DFT results

triclinic C6H12N4OS (P-1) by r2SCAN+rVV10 -> volume per atom 9 Å^3/atom; vs experiment: volume = 9.28 Å³/atom (100 K, diffraction)